- hexagonal ZrO (P-62m), -0.8% uniaxial strain along [1-100]: PET-MAD-S 1.6 (machine-learned potential) atomic volume 12.9 Å³/atom [experiment: unstrained ZrO (Fm-3m): volume 12.33 Å³/atom (diffraction)]
- SrMgAgSn2 (I-4m2), +1.5% uniaxial strain along [001]: DFT (PBEsol) atomic volume 25.9 Å³/atom
- TiIn (P4/mmm): mBEEF atomic volume 18.8 Å³/atom
- AuIr2Ti (P4/mmm, tetragonal): SCAN+rVV10 atomic volume 14.4 Å³/atom
- NbSi2Ti2 (P4/mbm, tetragonal): rev-vdW-DF2 atomic volume 15.3 Å³/atom
- As2BaO11V2 (R-3m, rhombohedral): MS0 atomic volume 14.4 Å³/atom
- Sn5SSe3Te (R3m), +0.75% uniaxial strain along [0001]: HISS atomic volume 28.5 Å³/atom
- Au3Pd2 (Immm, orthorhombic): r2SCAN meta-GGA atomic volume 16.4 Å³/atom
- Hf4O (Pm-3m, cubic): DFT-LDA atomic volume 17.1 Å³/atom
- MoO2 (R3m, rhombohedral): r2SCAN+D3(BJ) atomic volume 11.2 Å³/atom [experiment: MoO2 (P21/c): volume 10.96 Å³/atom (diffraction)]
- Ta4Cr3 (P6/mmm), +2.4% uniaxial strain along [0001]: HSE06 hybrid DFT atomic volume 15.4 Å³/atom
- NOS2 (P-1, triclinic): r2SCAN+D3(BJ) atomic volume 18.4 Å³/atom